First-principles data

crystal, space group, case, theory, remark, result, experiment
rhombohedral NpCo2, No. 166, -, PBEsol+SOC, -, magnetic moment 0.00 μB/atom, -
SrPbO3, I4/mcm, -, HSE12s, -, cell volume per atom 14.3 Å³ per atom, SrPbO3 (Pnma): volume = 14.54 Å³/atom (diffraction)
orthorhombic In4PAsSb2, No. 38, under 1 GPa pressure, r²SCAN, -, cell volume per atom 30.4 Å³ per atom, -
monoclinic AgHgPS2O2, No. 5, -, LAK, doubtful: it relaxed to a cell whose proportions differ from the given one's by over 8%, effective mass of electrons 0.36 m_0, -